Simulation summary

Crystal, Space group, System, Theory, Remark, Cell volume per atom [Å^3/atom], experimental value
γ-MoC, P-6m2, +1% biaxial strain in the (0001) plane, AM05, -, 10.3, -
LaCa4Mg, P4/mmm, -, WC, -, 36.3, -
ordered Sr0.5Ba0.5F2, #166, -, PET-MAD-S 1.6 (machine-learned potential), -, 18.0, -
α-silver aluminium oxide, -, -0.75% biaxial strain parallel to (10-10), r²SCAN, -, 10.9, unstrained AgAlO2 (P63/mmc): volume = 11.09 Å³/atom (diffraction)
SrMn2Sb2, #164, +2% biaxial strain parallel to (0001), HISS, not the ground state; doubtful: it relaxed to a cell whose proportions differ from the given one's by over 8%, 30.6, -
MgMnPt2, Pmmm, -, HSE12, -, 15.4, -
FeCo3Cu2, P2/m, -, r²SCAN, -, 11.3, -
SnGe2C, #160, -2% biaxial strain parallel to (0001), PBEsol, -, 18.6, -
NaScO2, I41/amd, -, r²SCAN, -, 11.3, NaScO2 (R-3m): volume = 11.77 Å³/atom (diffraction)
Ga3Al3P5As, P3m1, -, PET-MAD-S 1.6 (machine-learned potential), -, 20.8, -
cubic CsYbCl3, -, under uniaxial strain of +2.4% in the [110] direction, SG4, -, 30.4, -
SrY2F8, #12, -, PET-MAD-S 1.6+D3(BJ) (machine-learned potential), -, 13.1, -
AgHg2GaSeS3, #8, -, PET-OMAD-S (machine-learned potential), -, 23.9, -
KAgO2, Cmcm, -, MACE-MPA-0 (machine-learned potential), -, 20.4, -
Ti2Ni, #139, -, SCAN, -, 14.4, Ti2Ni (Fd-3m): volume = 15.11 Å³/atom (diffraction)
NbRh2Al3, #123, -, optB86b-vdW, -, 14.4, -
RbNa2F3, Immm, -, LDA, -, 14.9, -
PtNiSi4, #166, -, PBEsol, -, 14.6, -
SrTiN2, #129, -, LDA, -, 13.8, -
Li2PbGeS3Se, #8, -, PBEsol, -, 21.0, -
ordered In0.5Ga0.25Al0.25P, #6, -, r²SCAN, -, 23.0, -
Cu2MgSiTe4, I-4, -, PBE0+SOC, -, 28.1, -
anatase (titanium(IV) oxide), -, -, PBEsol, -, 11.3, volume = 11.36 Å³/atom (diffraction)
ordered In0.4Al0.4Ga0.2P0.8As0.2, #44, -, PBEsol, -, 22.7, -